Crystal, Space group, Functional, Remark, Highest-frequency Γ mode without LO–TO splitting [cm⁻¹], experiment
Nb2CN, P4/mmm, r²SCAN, without LO-TO splitting, 533, -
wurtzite CuCl, -, PBE+D3, without LO-TO splitting, 268, "CuCl (F-43m): highest zone-centre phonon = 166 cm⁻¹ (4.2 K, inelastic neutron scattering)"